| crystal | space group | system | functional | remark | result | experiment |
|---|---|---|---|---|---|---|
| h-BN | P63/mmc | [1-100] axis strained by -3.6%, remaining dimensions unchanged | r2SCAN+rVV10 | - | theoretical min. direct gap 4.291 eV | BN (hexagonal (layered), P63/mmc): smallest direct gap = 6.42 eV (film, 300 K, photocurrent excitation spectroscopy) |
| intermetallic YZnIn | P-6m2 | - | HSE06 hybrid DFT | - | theoretical E_gap 0.00 eV | - |
| AgGaSeSO8 | C2/m | C2/m-type order, 100% pairs of dissimilar atoms | AM05 | doubtful: it includes the strain energy of another functional's geometry | enthalpy of formation -0.84 eV atom⁻¹ | - |
| intermetallic NiRu | Pm-3m | - | r2SCAN meta-GGA | - | enthalpy of formation 0.29 eV atom⁻¹ | - |
| manganese bromide MnBr2 | P4/nbm | - | DFT (PBEsol) | - | magnetization M 0.00 μB per atom | - |
| intermetallic PtPd3Ni4 | I4/mmm | - | TM | - | average DOS within approximately ±0.2 eV of the Fermi level 1.310 states/eV per atom; electron spin polarization in an energy window around E_F -72.28 %; maximum local spin moment 0.803 μ_B | - |
| chromium titanium hafnium nitride CrTi2HfN4 | Cmmm | - | PET-OMat-S (machine-learned potential) | - | bulk modulus B 264 GPa | - |
| gallium hafnium oxide Ga2Hf2O7 | C2/m | - | v2-sregTM | - | directional harmonic mean hole mass ⟨1/m_h*⟩⁻¹ 1.764 m₀ | - |
| trirutile CoTa2O6 | - | - | PBEsol+U | - | magnetization M 0.33 μB per atom | - |
| SrAu3Al2 | P6/mmm | - | SevenNet-0 (machine-learned potential) | - | enthalpy of formation -0.61 eV atom⁻¹ | - |
| intermetallic CdSnBi2 | Pmmn | - | HSE06 hybrid DFT | - | theoretical E_gap 0.00 eV | - |
| Zr2Ni12Si7 | P-3 | -3.6% biaxial strain in the (11-20) plane | DFT-LDA | - | average DOS within approximately ±0.4 eV of the Fermi level 0.496 states/eV per atom | - |
| palladium nickel tin antimonide Pd7Ni2Sn2Sb | P-3m1 | - | DFT (PBEsol) | - | average volume per atom 15.2 Å³/atom | - |
| Ba2SrCdTe4 | P2/m | - | M06-2X | - | theoretical E_gap 3.90 eV | - |
| In2B4PSb5 | Cm | - | PET-OMat-S (machine-learned potential) | - | enthalpy of formation 0.35 eV atom⁻¹ | - |
| C20H12As4S4 | C2/c | - | rVV10 | - | average volume per atom 13.5 Å³/atom | - |